DFT results

optB86b-vdW gives triclinic Na2AsPS4 in P1, No. 1 (+1% uniaxial deformation along [001]) a volume of 22.6 Å^3/atom.
DFT-LDA gives hcp Cd (-1.5% uniaxial deformation along [11-20]) a volume of 19.9 Å^3/atom. Experimentally, unstrained Cd (P63/mmc) has a volume of 21.59 Å³/atom (diffraction).
HSE predicts that tetragonal Zr3C2N in I4/mmm, No. 139 has a calculated bandgap of 0.00 eV.
HSE predicts that monoclinic HfMnAu4 intermetallic in C2/m, No. 12 has a heat of formation of -0.49 eV per atom.